PET-OMat-S (machine-learned potential) gives Sn3Si4C5Ge2 (#8) (remark: without LO-TO splitting) a top optical phonon of 913 cm⁻¹.

r2SCAN predicts that sodium indium fluoride (Na3InF6) (#225) (remark: doubtful) has a hole mass (harmonic mean over directions) of 2.847 m_e.

MACE-MPA-0 (machine-learned potential) gives intermetallic Li7Mg (#187) (+0.8% (0001) biaxial strain) an energy relative to the unstrained cell of 0.260 meV/atom and a mean in-plane stress, positive in tension of 0.267 GPa.

LDA predicts that intermetallic CuZr (#221) (+3% (111) biaxial strain, out-of-plane dimension fixed) has a lowest optical phonon at the zone centre (negative if imaginary) of 132.5 cm⁻¹.

PBEsol predicts that Ta3Nb2C5 (Cm) (+1.5% uniaxial strain along [001]) has a longest distance from Ta to its first shell of neighbours of 2.286 Å and a mean transverse strain of -0.508 %.

PBE0 predicts that Ge4Si (Imma) has a calculated band gap of 1.48 eV. Experiment gives Ge0.8Si0.2 (diamond, random alloy, Fd-3m) a band gap of 0.85 eV (300 K).

PBEsol predicts that chalcopyrite AgGaS2 (I-42d) (at 2 GPa) (remark: without LO-TO splitting) has a top optical phonon of 366 cm⁻¹. Experiment gives AgGaS2 (I-42d) at ambient pressure a highest zone-centre phonon of 368 cm⁻¹ (a transverse E mode).

r2SCAN predicts that ordered Mg0.75Zn0.25O (#65) has a volume of 9.4 Å³ per atom.

optB88-vdW predicts that B2 ScAl (#221) (-1% (001) biaxial strain) has a calculated band gap of 0.00 eV.

PET-OMat-S (machine-learned potential) gives Ru2Co (P-3m1) an energy of formation of 0.19 eV per atom.

PBEsol gives MnSe (P63/mmc) (at 8 GPa) (remark: not the ground state) a lowest optical phonon at the zone centre (negative if imaginary) of 151.2 cm⁻¹.

PET-OMat-S (machine-learned potential) predicts that ruthenium nickel silicide (RuNi3Si8) (#65) has an energy of formation of -0.35 eV per atom.

r2SCAN predicts that lithium tin oxide (Li8SnO6) (#185) has a bulk modulus of 76 GPa.

LDA gives hafnium oxide (HfO2) (#164) a calculated band gap of 4.42 eV. When HfO2 (phase not stated) is measured, the band gap is 5.55 eV.

rSCAN gives an isolated sheet of Ga2Te2ClI (remark: doubtful) an ionization potential of 6.33 eV.

PBEsol predicts that lutetium indium gallium oxide (Lu2InGaO6) (#164) has a hole mass (harmonic mean over directions) of 0.515 m_e.